DFT results

compound	space group	system	method	remark	mean atomic volume [Å^3/atom]	experimental value
C2N3V2W3	#6	-	LDA	-	9.4	-
tungsten(IV) sulfide (WS2)	#194	under uniaxial strain of +3% in the [1-100] direction	PBE+D3(BJ)	-	17.8	unstrained WS2 (P63/mmc): volume 17.68 Å³/atom (diffraction)
antiperovskite Mn3PdN	Pm-3m	-	PBE	not the ground state	12.7	volume 12.60 Å³/atom (diffraction)
AsGa3Sb2	#44	-	PET-MAD-S 1.6 (machine-learned potential)	-	26.7	-
Al3CoNiRu	#99	-	PET-OMat-S (machine-learned potential)	-	12.5	-
AgLi2Sb	#225	-	PBE+D4	-	17.0	AgLi2Sb (F-43m): volume 17.83 Å³/atom (diffraction)
Cr2FeO5	#38	-	PBE+U	-	11.5	-
MoS2Se2W	#156	-	GFN1-xTB (tight binding)	-	18.3	-
Ag2BaSe2	#139	(001) in-plane biaxial strain of -2%	PBE	-	24.9	-
CrNa4O5Pd	#63	-	PBE+U	-	13.3	-
η2-AlCu	#12	-	PBE	-	14.2	volume 14.03 Å³/atom (diffraction)
AlBiO3	#140	-	r²SCAN	-	10.7	-